Compound	Symmetry	measured	Method	Result
Bi$_4$Mn$_3$ScO$_{12}$	No. 5	-	hybrid DFT (HSE06)	cell volume per atom 12.8 Å³/atom
AuBe5-type ZrNi$_5$	-	-	DFT (r2SCAN)	cell volume per atom 12.2 Å³/atom
rock-salt yttrium monosulfide	-	shear modulus = 48.9 GPa (from the elastic constants, on a single crystal), Young's modulus = 125.5 GPa (single crystal, isotropic average of ultrasonic single-crystal elastic constants)	DFT (r2SCAN)	shear modulus μ 48.3 GPa; Young's modulus (Y) 125 GPa
MnCo$_3$Ga$_4$	No. 123	-	DFT (r2SCAN)	formation energy per atom -0.17 eV/atom